Calculated properties

- NaCl-type HgTe: r²SCAN volume 28.3 Å³/atom [lab value: HgTe (F-43m): volume = 33.50 Å³/atom (diffraction)]
- FeMn in Cmcm: MACE-MPA-0 (machine-learned potential) volume 10.5 Å³/atom